Task: estimate the r²SCAN result for cubic AlCl6NaRb2 (Fm-3m).
Answer: onset of strong absorption (10 per μm) 6.855 eV, reflectance at 589 nm 6.889 %, refractive index at 589 nm 1.712, extinction coefficient at 589 nm 0.000, refractive index at 193 nm 2.029 and extinction coefficient at 193 nm 0.087

Q: What does CHGNet 0.3.0+D3(BJ) (machine-learned potential) give for 3R-molybdenum diselenide?
A: The volume is 20 Å³ per atom.

Task: estimate the BEEF-vdW result for monoclinic CdPb4Se2Te3 (C2/m).
Answer: formation energy -0.4 eV per atom

Q: What does r²SCAN give for orthorhombic Cl3HRb4 (Cmmm) (at 6 GPa) (remark: without LO-TO splitting)?
A: The highest zone-center phonon is 690 cm⁻¹.

Q: What does r²SCAN give for monoclinic GaInN4Sc2 (P2/m) ((001)-plane biaxial strain: +0.8%)?
A: The volume is 11 Å³ per atom.

Q: What does PET-MAD-S 1.6+D3(BJ) (machine-learned potential) give for orthorhombic SSe2Y2 (Immm)?
A: The volume is 27 Å³ per atom.

Q: What does r²SCAN give for tetragonal GeIr2PY (I4mm)?
A: The resistivity times mean free path, ρλ (along c) is 12.37 10⁻¹⁶ Ω m².

Task: estimate the MACE-MPA-0 (machine-learned potential) result for AlB2-type CrB2 (P6/mmm) (+2.25% biaxial strain in the (11-20) plane, other dimensions held).
Answer: lowest optical phonon at the zone centre (negative if imaginary) 334.2 cm⁻¹

Q: What does LDA give for trigonal HfPtSe6Ti (P3m1) (remark: doubtful: it includes the strain energy of another functional's geometry)?
A: The formation energy is -0.9 eV per atom.

Task: estimate the PET-OMat-S (machine-learned potential) result for ZrTi5Zn2In4 (I4mm).
Answer: formation energy -0.2 eV per atom

Task: estimate the PBEsol result for La4S2TeSeH4 (C2/m).
Answer: static dielectric constant 15

Task: estimate the PBEsol result for SnGe8Pb3 (Pmm2) (at 0.5 GPa).
Answer: longest distance from Ge to its first shell of neighbours 2.699 Å and change in volume -0.989 %

Task: estimate the r²SCAN result for cubic Mn4PtTa (F-43m) (remark: doubtful; without LO-TO splitting).
Answer: highest zone-center phonon 335 cm⁻¹

Q: What does r2SCAN+SOC give for rhombohedral AgKN2S6 (R3m) (remark: doubtful: the cell and its end members may not have kept one structure)?
A: The energy of mixing from KNS3 and AgNS3 in the R3m structure is 17.62 meV/atom.

As measured, unstrained TiC (Fm-3m) has a volume of 10.13 Å³/atom (diffraction).
Task: estimate the HISS result for rock-salt TiC (Fm-3m) (+2% uniaxial strain along [111]).
Answer: volume 10 Å³ per atom

Q: What does PET-MAD-S 1.6 (machine-learned potential) give for tetragonal MgZnZr2 (P4/mmm)?
A: The bulk modulus is 73 GPa.